How well do first-principles methods describe MgAgAs-type ErAuSn?

Lattice constant a
- calculated, PBEsol: 6.661 Å
- measured: 6.605 Å (powder X-ray diffraction)
- measured: 6.606 Å (diffraction)

Volume
- calculated, PBEsol: 24.6 Å³/atom
- calculated, SevenNet-0 (machine-learned potential): 25.17 Å³/atom
- calculated, PBEsol+U: 23.95 Å³/atom
- calculated, PET-OMat-S (machine-learned potential): 24.91 Å³/atom
- calculated, r2SCAN+rVV10: 24.13 Å³/atom
- calculated, r2SCAN: 24.38 Å³/atom
- measured: 24.02 Å³/atom (diffraction)